First-principles data

tetragonal Be2SSe (I-42d, #122) / DFT (LDA) / volume 15.1 Å³/atom
LiNbO3-type MgSiO3 / PET-OMAD-S (machine-learned potential) / volume 8.4 Å³/atom [measured: MgSiO3 (Pbca): volume 10.39 Å³/atom (diffraction)]
half-Heusler IrTaGe / DFT-PBEsol / volume 17.6 Å³/atom
Au4Sn (I4/m) / DFT-PBEsol / volume 18.1 Å³/atom
orthorhombic FeB (Cmcm, #63) / HSE12s (remark: doubtful) / volume 9.0 Å³/atom [measured: FeB (Pnma): volume 8.23 Å³/atom (300 K, diffraction)]
BaSrSn2Se6 (Amm2) / DFT (LDA) / volume 26.1 Å³/atom
trigonal In3BN3P (P3m1, #156) / optB88-vdW / volume 15.1 Å³/atom
Ga2Al5P4Sb3 (R3m), +3% biaxial strain in the (11-20) plane / SevenNet-l3i5 (machine-learned potential) / volume 25.4 Å³/atom
wolframite-type TaScO4, +1% uniaxial strain along [100] / DFT-PBEsol / volume 11.6 Å³/atom
orthorhombic Si2CN4 (Aea2, #41), -1.2% uniaxial strain along [100] / PET-MAD-S 1.6 (machine-learned potential) / volume 13.1 Å³/atom
D019 SnMn3 / HSEsol / volume 17.7 Å³/atom [measured: volume 15.77 Å³/atom (diffraction)]
trigonal Zn6IrCa2 (P-3m1, #164) / optB88-vdW / volume 17.9 Å³/atom
rhombohedral CrZnF6 (R-3, #148), -1.2% uniaxial strain along [0001] / DFT-r2SCAN / volume 11.9 Å³/atom
rhombohedral Al2Ga2P3Sb (R3m, #160) / GFN1-xTB (tight binding) / volume 23.0 Å³/atom
Sn3Sb2Se6 (P-31m) / r²SCAN+rVV10 / volume 28.4 Å³/atom
trigonal AlGa7S8 (P3m1, #156), +1% uniaxial strain along [11-20] / BEEF-vdW / volume 23.7 Å³/atom
monoclinic Ga2Cu2STe3 (C2, #5) / DFT-PBEsol / volume 24.4 Å³/atom
cubic AlCo2Ta (Fm-3m, #225) / DFT-r2SCAN / volume 13.0 Å³/atom
monoclinic SnCuLaS3 (P21/m, #11), +2% biaxial strain in the (001) plane / CHGNet 0.3.0 (machine-learned potential) / volume 25.0 Å³/atom
NbAl2 (P6/mmm) / vdW-DF-cx / volume 16.3 Å³/atom
tetragonal AlIr2ZrY (I-4m2, #119), -2.4% uniaxial strain along [001] / mBEEF / volume 19.5 Å³/atom
triclinic ZnMg3Cd2Se6 (P1, #1) / vdW-DF-cx / volume 26.9 Å³/atom
beta-Y2Si2O7 (C2/m) / DFT-PBEsol / volume 13.0 Å³/atom [measured: volume 12.91 Å³/atom (100 K, diffraction)]
pyrophyllite dehydroxylate (Al2Si4O11), +1.5% uniaxial strain along [010] / rVV10 / volume 13.3 Å³/atom [measured: unstrained Al2Si4O11 (P-1): volume 13.06 Å³/atom (diffraction)]
tetragonal CuAg2SiTe4 (I-42m, #121), +2% uniaxial strain along [001] / DFT-PBEsol / volume 27.8 Å³/atom
rhombohedral Ga2In2P3Sb (R3m, #160) / PET-OMAD-S (machine-learned potential) / volume 24.8 Å³/atom
tetragonal RhVNb2 (P4/mmm, #123), +1.5% biaxial strain in the (001) plane / revTPSS / volume 15.9 Å³/atom
monoclinic SnAg4Pt (C2/m, #12) / DFT-HSE06 / volume 17.8 Å³/atom
Ga2AlP3 (I-4m2), -0.75% biaxial strain in the (001) plane / DFT-r2SCAN / volume 20.1 Å³/atom
monoclinic Sc5LaO9 (Cm, #8) / DFT-r2SCAN / volume 12.0 Å³/atom
tetragonal Zn2MgS2Se (I-4m2, #119) / DFT (LDA) / volume 20.7 Å³/atom
ScGaN2 (R-3m), +2% uniaxial strain along [0001] / DFT-PBEsol / volume 10.4 Å³/atom